Calculated properties

cobalt germanide (CoGe) (P213), on the lattice of CoSi; TPSS; computed E_gap 0.00 eV [experimental value: unstrained CoGe (P213): band gap 0 eV (metallic, no gap)]
hafnium tungsten oxide (HfWO5) (Pmn21), -1.5% uniaxial strain along [001]; r2SCAN; cell volume per atom 14.1 Å³ per atom
In2Si2O7 (C2/m), +2.25% biaxial strain in the (100) plane, other dimensions held; HSE06@PBE; computed E_gap 4.02 eV
In2O3 (C2/m), +2% biaxial strain in the (100) plane; r2SCAN; length of lattice vector a 11.94 Å; b-axis length 3.379 Å; c lattice constant 7.014 Å; theoretical density 6.799 g/cc; mean nearest-neighbor separation 2.101 Å; shortest In–neighbor distance in the first coordination shell 2.054 Å [experimental value: unstrained In2O3 (bcc, Ia-3): density 7.18 g/cm³]